DFT-PBEsol run on zircon-type VScO4 finished: bulk modulus B = 161 GPa [measured: bulk modulus 178 GPa (zircon, 300 K, high-pressure powder XRD)]
GAM run on NiLaP (space group No. 194), Pd(Ni) defect, 1 of 12 replaced finished: density of electronic states g(E) within roughly 0.4 eV on either side of the Fermi level = 0.689 states/eV per atom
DSH run on zircon-type HfSiO4 finished: calculated band gap Eg = 8.7 eV [measured: HfSiO4 (amorphous): band gap 6.0 eV]
MS0 run on V3Au2 (space group I4/mmm), neutral Au vacancy, 25-atom cell finished: density of electronic states g(E) within roughly 0.4 eV on either side of the Fermi level = 0.791 states/eV per atom
DFT-HSE06 run on Nb3Si2 (space group P4/mbm), Fe substituting for Nb (4-fold site), 16.7% Fe finished: density of electronic states g(E) within roughly 0.4 eV on either side of the Fermi level = 0.353 states/eV per atom, electron spin polarization in an energy window around EF = -10.25 %, net spin magnetic moment per cell = 4.092 μ_B, maximum local spin moment = 3.359 μ_B
DFT-HSE06 run on L10 CuAu (space group No. 123), In(Cu) defect, 1 of 16 replaced (remark: doubtful: it relaxed to a cell whose proportions differ from the given one's by over 8%) finished: density of electronic states g(E) within roughly 0.4 eV on either side of the Fermi level = 0.241 states/eV per atom
HISS run on Ni5Cr (10-10) (space group No. 189), d_slab = 3.7 Å (remark: doubtful) finished: electron work function = 4.2 eV
r²SCAN+rVV10 run on Sn3Cu2 (0001) (space group No. 194), d_slab = 18.8 Å finished: density of electronic states g(E) within roughly 0.2 eV on either side of the Fermi level = 0.340 states/eV per atom
PBEsol+DMFT run on Cu5Ni4Co (100) (space group No. 12), d_slab = 6.2 Å finished: max. long-lived d moment (PM state) = 1.386 μ_B, largest instantaneous d-shell magnetic moment = 1.758 μ_B, quasiparticle mass enhancement 1/Z = 3.291
rVV10 run on NbMoS3Se (space group Pm) finished: ΔEf = -1.0 eV atom⁻¹
rVV10 run on ZrPt5As (space group P4/mmm), Sn substituting for As, 1 in 4 finished: density of electronic states g(E) within roughly 0.4 eV on either side of the Fermi level = 0.414 states/eV per atom
vdW-DF2 run on Sc8Te (space group P-62m), (10-10) surface, 14.5 Å film finished: electron work function = 3.6 eV
DFT-HSE06 run on SnMgN2 (space group No. 122), Ga(Sn) defect, 1 of 8 replaced finished: calculated maximum gap around the Fermi energy = 1.853 eV, calculated energy gap between occupied and unoccupied states = 0.000 eV, maximum local spin moment = 0.164 μ_B [measured: undoped SnMgN2 (alloy, Fm-3m): band gap 2.3 eV]
DFT-PBEsol run on BiSc3Te2 (space group No. 139) finished: volume per atom = 25 Å³ per atom
DFT-PBEsol run on AlKC2O6 (space group No. 148) finished: Hill shear modulus = 37.44 GPa, E_Hill = 94.19 GPa, second-order elastic constant C11 = 195.0 GPa, second-order elastic constant C12 = 36.79 GPa
DFT (LDA) run on NbZrHf2S8 (space group No. 6), neutral V(S) defect (site 1 of 8), 24-atom cell, chemical potentials of the pure elements (remark: doubtful: it includes the strain energy of another functional's geometry) finished: formation energy E_f = 3.2 eV